DFT results

Compound, Symmetry, Case, Method, Remark, Highest Γ-point phonon frequency [cm^-1], expt.
BeZn₂Te₃, #44, -, DFT (PBEsol), without LO-TO splitting, 453, -
ordered AlP₀.₆As₀.₂Sb₀.₂, #160, -, DFT (r2SCAN), without LO-TO splitting, 454, -
ordered Ga₀.₇₅Al₀.₂₅P₀.₅Sb₀.₅, #160, "ε_[112̄0] = +2.4%, uniaxial", PET-OMAD-S (machine-learned potential), without LO-TO splitting, 413, -
niobium(IV) sulfide (NbS₂), #166, at a pressure of 0.5 GPa, DFT (LDA), without LO-TO splitting, 412, "NbS2 (3-layer polytype, R3m) at ambient pressure: highest zone-centre phonon = 450 cm⁻¹ (Raman spectroscopy)"